When tetragonal AgCuAl₂ (space group P4mm) (on the lattice of AgCuIn2) is calculated with rev-vdW-DF2 (remark: doubtful), the mean Fermi velocity is 9.214 10⁵ m/s. We ran HSE06@PBE on trigonal In₂YAlN₄ (space group P3m1) (+1.5% biaxial strain in the (0001) plane) and found that its calculated band gap is 1.56 eV. When rhombohedral MgCdS₂ (space group R3m) (-1% biaxial strain in the (0001) plane) is calculated with DFT-PBEsol, the strain normal to the (0001) plane is 0.896 %. When tetragonal WMoO₆ (space group P4/n) is calculated with DFT (LDA) (remark: doubtful: it includes the strain energy of another functional's geometry), the formation energy is -2.34 eV per atom. When trigonal TaWSe₂Te₂ (space group P3m1) is calculated with rev-vdW-DF2, the volume is 23.8 Å³ per atom. We ran DFT-PBEsol on hexagonal NiFe (space group P-6m2) (-2.4% uniaxial strain along [1-100]) and found that its volume is 10.7 Å³ per atom. Measurements on unstrained NiFe (P4/mmm) find a volume of 11.49 Å³/atom (diffraction). When orthorhombic Ba₂SiO₄ (space group Pnma) (+1.5% biaxial strain in the (010) plane) is calculated with DFT-r2SCAN, the volume is 16.5 Å³ per atom. Experimentally, unstrained Ba2SiO4 (Pnma) has a volume of 15.84 Å³/atom (diffraction). When MnRuO3 (space group R3c) is calculated with DFT-PBE, the formation energy is -1.19 eV per atom. When trigonal In₂NSb (space group P3m1) is calculated with DFT-PBE, the density is 6.113 g/cm³, the mean distance to the nearest neighbour is 2.374 Å, the lattice constant a is 3.973 Å, the lattice constant c is 7.260 Å and the mean distance from the Sb site to its 4 nearest neighbours is 2.846 Å. We ran vdW-DF-C09 on tetragonal Zn₄GeSi₃N₈ (space group P-4) (remark: doubtful: it includes the strain energy of another functional's geometry) and found that its formation energy is -0.95 eV per atom. When tetragonal NiCuAl₂ (space group P4/mmm) is calculated with SevenNet-0 (machine-learned potential) (remark: doubtful: it relaxed to a cell whose proportions differ from the given one's by over 8%; without LO-TO splitting), the highest zone-center phonon is 304 cm⁻¹. We ran EAM (force field) on Co2PdNi3 (space group P3m1) (-3% biaxial strain in the (0001) plane) and found that its volume is 11.3 Å³ per atom. We ran PET-OMAD-S (machine-learned potential) on orthorhombic Ca₃AsSb (space group Pmm2) and found that its bulk modulus is 30 GPa. When tetragonal PdNi₃ (space group P4/mmm) is calculated with AM05, the magnetic moment is 0.56 μB per atom. When Ni0.75Pd0.25 (alloy, Fm-3m) is measured, the saturation moment per atom is 0.59 μB. When CdHgS2 (space group P3m1) (P3m1 order with 33% unlike pairs) is calculated with DFT-HSE06, the calculated band gap is 1.17 eV. When L12 FePd3 (space group Pm-3m) (+0.8% biaxial strain in the (110) plane) is calculated with DFT-r2SCAN, the density of states within about 0.2 eV of the Fermi level is 0.606 states/eV per atom, the mean Fermi velocity is 3.917 10⁵ m/s, the spin polarisation near the Fermi level is -47.91 % and the largest spin moment on one atom is 3.487 μB. When unstrained FePd3 (Cu3Au type, Pm-3m) is measured, the ordered moment is 2.7 μB (for Fe). When orthorhombic SnGe (space group Fmmm) (+3.6% shear strain between [100] and [010]) is calculated with DFT (LDA), the density of states within about 0.2 eV of the Fermi level is 0.398 states/eV per atom and the mean Fermi velocity is 8.709 10⁵ m/s. When tetragonal NbVCo₃Cu₃ (space group P-4m2) is calculated with SevenNet-l3i5 (machine-learned potential) (remark: without LO-TO splitting), the highest zone-center phonon is 265 cm⁻¹. When rhombohedral In₃GaAlN₅ (space group R3m) is calculated with GFN1-xTB (tight binding), the lowest optical phonon at the zone centre (negative if imaginary) is 46.53 cm⁻¹. We ran HSE06@PBE on tetragonal Sr₃HfZr₂O₉ (space group P4/mmm) (+2% uniaxial strain along [001], other dimensions held) and found that its calculated band gap is 5.18 eV. When monoclinic HfNbV₂O₈ (space group P2/m) (+4.5% biaxial strain in the (001) plane, other dimensions held) is calculated with DFT (LDA), the density of states within about 0.4 eV of the Fermi level is 0.550 states/eV per atom, the spin polarisation near the Fermi level is 91.03 %, the largest spin moment on one atom is 1.393 μB, the energy relative to the unstrained cell is 65.32 meV/atom and the mean in-plane stress, positive in tension is 20.51 GPa. We ran DFT-r2SCAN on rhombohedral Tl₃AsSe₃ (space group R3m) (at 2 GPa) and found that its calculated band gap is 0.63 eV. Experimentally, Tl3AsSe3 (R3m) at ambient pressure has a band gap of 1.3 eV. We ran HSE06@PBE on Ruddlesden-Popper Sr2SnO4 (space group I4/mmm) (-1.6% biaxial strain in the (110) plane) and found that its calculated band gap is 4.66 eV. As measured, unstrained Sr2SnO4 (Cmce) has an optical gap of 4.6 eV (roughly, at an unstated temperature, by optical absorption). We ran DFT (LDA) on rock-salt PbSe (space group Fm-3m) and found that its volume is 27.9 Å³ per atom. Experiment gives it a volume of 28.71 Å³/atom (diffraction). We ran DFT-r2SCAN on monoclinic YSc₄AlN₆ (space group C2) (remark: doubtful) and found that its electron effective mass is 0.29 electron masses. When ScAl3O6 (space group R3) (-1.5% biaxial strain in the (0001) plane) is calculated with DFT-PBEsol (remark: doubtful), the hole mass (harmonic mean over directions) is 2.801 m_e. We ran GFN1-xTB (tight binding) on monoclinic In₂Ga₃P₅ (space group C2) (remark: without LO-TO splitting) and found that its highest zone-center phonon is 354 cm⁻¹. We ran MACE-MPA-0 (machine-learned potential) on monoclinic Sc₂GeSnO₇ (space group Cm) (remark: without LO-TO splitting) and found that its highest zone-center phonon is 879 cm⁻¹. We ran DFT (LDA) on trigonal GaAl₂PAs₂ (space group P3m1) (remark: doubtful) and found that its mean electronic relative permittivity is 10.54. When monoclinic Sr₂AlTaS₆ (space group C2/m) is calculated with DFT-PBEsol, the volume is 21.0 Å³ per atom. We ran GFN1-xTB (tight binding) on willemite-II Si3N4 (space group I-43d) (+3% biaxial strain in the (001) plane) and found that its energy relative to the unstrained cell is 17.30 meV/atom and its mean in-plane stress, positive in tension is 8.803 GPa. When monoclinic InBAsSb (space group Pm) is calculated with DFT-PBEsol, the density of states within about 0.2 eV of the Fermi level is 0.135 states/eV per atom.